Simulation summary

CsIrSe2 [R3m, No. 160] by DFT (r2SCAN) => energy of formation -0.73 eV per atom
Y4HfZrP6 [Cmmm, No. 65] by DFT-PBEsol (remark: doubtful: it relaxed to a cell whose proportions differ from the given one's by over 8%) => longitudinal speed of sound in a polycrystal 6.120 km/s, transverse speed of sound in a polycrystal 3.636 km/s, elastic Debye temperature 439.4 K
Rb2Ca2SbBi [P4mm, No. 99], +1.5% uniaxial strain parallel to [100] by r2SCAN+D4 (remark: without LO-TO splitting) => top optical phonon 195 cm⁻¹
Hf3SSeTe4 [P3m1] by rVV10 (remark: without LO-TO splitting) => top optical phonon 257 cm⁻¹
Zr4Ru [I4/m, No. 87] by DFT-PBEsol => lowest optical phonon at the zone centre (negative if imaginary) 91.58 cm⁻¹
Ba4AsTe2I [I4/mmm, No. 139] by WC (remark: doubtful: it includes the strain energy of another functional's geometry) => energy of formation -1.66 eV per atom
ordered PtS1.5Te0.5 [P3m1, No. 156], (0001)-plane biaxial strain: +1.5% by r2SCAN+D3(BJ) => volume 19.9 Å³ per atom
ordered GaTe0.125Se0.875 [P3m1, No. 156], +0.75% uniaxial strain parallel to [11-20] by PET-MAD-S 1.6+D3(BJ) (machine-learned potential) (remark: without LO-TO splitting) => top optical phonon 307 cm⁻¹
FeGe2 [I4/mcm], +1.6% biaxial strain in the (110) plane by DFT (r2SCAN) (remark: without LO-TO splitting) => top optical phonon 280 cm⁻¹
TlPO4 [I-4, No. 82] by WC (remark: without LO-TO splitting) => top optical phonon 952 cm⁻¹
Al2TeSe4 [I4/m, No. 87] by TASK => mean electron mass 0.70 electron masses
AgCu3O2 [P2] by DFT (r2SCAN) => volume 14.0 Å³ per atom
Y2C3N6 [C2/m, No. 12], (001)-plane biaxial strain: -1.2% by DFT (r2SCAN) => calculated smallest direct gap 2.936 eV
GaB4P4Sb [I-4, No. 82] by HLE17 => mean electron mass 0.36 electron masses
L12 Pt3Ag [Pm-3m] by DFT (LDA) (remark: doubtful) => density of states within about 0.2 eV of the Fermi level 0.885 states/eV per atom
In3GaNAs3 [R3m, No. 160] by DFT (r2SCAN) => calculated band gap 0.00 eV
Cu2ZnSnS4 [I-4], +2.4% biaxial strain in the (001) plane by vdW-DF3-opt1 => volume 20.0 Å³ per atom [lab value: unstrained Cu2ZnSnS4 (I-4): volume = 20.02 Å³/atom (293 K, diffraction)]
Be2Sn2P3As [C2] by DFT (r2SCAN) => hole mass (harmonic mean over directions) 0.230 m_e
InGa2Al2P5 [Imm2, No. 44] by DFT (LDA) => energy of formation -0.44 eV per atom
BaSr2Ca3Mg6 [C2/m, No. 12] by DFT (r2SCAN) => energy of formation -0.04 eV per atom
Mn2B [I4/mcm, No. 140], in the Co2B lattice by MS1 => density of states within about 0.2 eV of the Fermi level 0.993 states/eV per atom
Na3Sr3AsSb2 [P-62m, No. 189], at p = 1.5 GPa by DFT-PBEsol (remark: doubtful) => static permittivity 16.1
wurtzite InP [P63mc] by PET-OMAD-S (machine-learned potential) => volume 25.4 Å³ per atom [lab value: InP (F-43m): volume = 25.27 Å³/atom (diffraction)]
Mg3Zn3S2Te2Se2 [Cm, No. 8] by DD-RSH-CAM => calculated band gap 2.53 eV
WSTe [F-43m, No. 216] by hybrid DFT (HSE06) => calculated band gap 0.00 eV
SrMgAg2Al2 [C2/m, No. 12] by hybrid DFT (HSE06) => density of states within about 0.4 eV of the Fermi level 0.338 states/eV per atom
ZrIrCuAl [F-43m, No. 216] by DFT (LDA) => volume 15.0 Å³ per atom
tetragonal LaVO4 by PET-OMAD-S (machine-learned potential) => shear modulus (Hill average) 30.05 GPa, Young's modulus (Hill average) 77.27 GPa, elastic constant C11 104.0 GPa, elastic constant C12 4.02 GPa, elastic constant C13 44.27 GPa, elastic constant C33 207.9 GPa
LaY2In [P4/mmm] by DFT-PBEsol => density of states within about 0.2 eV of the Fermi level 0.979 states/eV per atom, mean Fermi velocity 2.924 10⁵ m/s
3C-SiC, (111)-plane biaxial strain: +1% by DFT (r2SCAN) => volume 10.5 Å³ per atom [lab value: unstrained SiC (F-43m): volume = 10.35 Å³/atom (diffraction)]
CsAgPdO2 [C2/m, No. 12] by DFT-PBEsol => density 7.384 g/cm³, mean distance to the nearest neighbour 2.241 Å, lattice constant a 9.102 Å, lattice constant b 6.171 Å, lattice constant c 6.099 Å, β of the conventional cell 95.32 °
HfRu2Si [Fm-3m, No. 225] by HSEsol => calculated smallest direct gap 0.907 eV